Calculated properties

We ran PBE on ordered Mg0.25Zn0.75O in I-42m, #121 ((100)-plane biaxial strain: -0.75%) and found that its cell volume per atom is 12.3 Å³/atom.
We ran PBEsol on Li4SrSe2I2 in P4/mmm, #123 (uniaxial [110] strain of +2%) and found that its cell volume per atom is 27.7 Å³/atom.
We ran PET-MAD-S 1.6 (machine-learned potential) on Si in Ia-3 and found that its cell volume per atom is 18.4 Å³/atom. Experimentally, it has a volume of 18.26 Å³/atom (diffraction).
We ran PBE on CuWO4 in P-1 (+0.5% uniaxial strain along [010]) and found that its cell volume per atom is 11.9 Å³/atom. When unstrained CuWO4 (P-1) is measured, the volume is 11.02 Å³/atom (diffraction).
We ran MACE-MPA-0 (machine-learned potential) on Sc4GaAlAs6 in P3m1, #156 and found that its cell volume per atom is 27.3 Å³/atom.
When Fe2Ni in I4/mmm, #139 is calculated with MACE-MPA-0 (machine-learned potential), the cell volume per atom is 11.6 Å³/atom.
When NaYC2O6 in C2, #5 (uniaxial [100] strain of +0.8%) is calculated with MACE-MPA-0 (machine-learned potential), the cell volume per atom is 12.6 Å³/atom.
When HfLu in P-6m2, #187 is calculated with MS2, the cell volume per atom is 24.1 Å³/atom.
We ran MACE-MPA-0 (machine-learned potential) on NaLiFe2As2 in P4mm, #99 and found that its cell volume per atom is 15.8 Å³/atom.
We ran PET-MAD-S 1.6 (machine-learned potential) on PbCaF4 in R-3m, #166 and found that its cell volume per atom is 15.5 Å³/atom.
When MgMnSSe in Pmm2, #25 is calculated with PET-OMat-S (machine-learned potential) (remark: not the ground state), the cell volume per atom is 24.3 Å³/atom.
We ran LDA on fcc Ti and found that its cell volume per atom is 16.2 Å³/atom. In experiments on Ti (P63/mmc), the volume is 17.66 Å³/atom (diffraction).
We ran PBE on Co2Ru2SiGe in P-6m2 (at 4 GPa) and found that its cell volume per atom is 12.3 Å³/atom.
We ran PBE on TaNb2Co8Ni in Pmm2, #25 and found that its cell volume per atom is 12.1 Å³/atom.
We ran PBE on Sr2Hg4CdAl in R-3m, #166 and found that its cell volume per atom is 26.7 Å³/atom.
We ran MACE-MPA-0+D3(BJ) (machine-learned potential) on BaPbHf2O6 in Pmm2, #25 (uniaxial [001] strain of +0.8%) and found that its cell volume per atom is 14.6 Å³/atom.
When Na4PbO3 in Cc is calculated with PBEsol, the cell volume per atom is 17.2 Å³/atom.
We ran PBE on LaWSb3 in Pbcm, #57 and found that its cell volume per atom is 26.2 Å³/atom.
When PbSiC2 in P3m1, #156 ((0001)-plane biaxial strain: -1%) is calculated with PET-OMat-S (machine-learned potential), the cell volume per atom is 14.1 Å³/atom.
When CuZr in Cm (+1.5% biaxial strain in the (001) plane) is calculated with PBE, the cell volume per atom is 17.8 Å³/atom.
We ran PET-OMat-S (machine-learned potential) on rutile TiO2 (uniaxial [001] strain of -1.6%) and found that its cell volume per atom is 10.6 Å³/atom. When unstrained TiO2 (P42/mnm) is measured, the volume is 10.41 Å³/atom (diffraction).
We ran PBEsol on PtNi3GeSi3 in Pm, #6 and found that its cell volume per atom is 12.9 Å³/atom.
When Rb2InGaSe4 in I-42m, #121 is calculated with LDA, the cell volume per atom is 27.0 Å³/atom.
We ran GFN1-xTB (tight binding) on SnSi11 in R3 (+3% biaxial strain in the (0001) plane) and found that its cell volume per atom is 23.7 Å³/atom.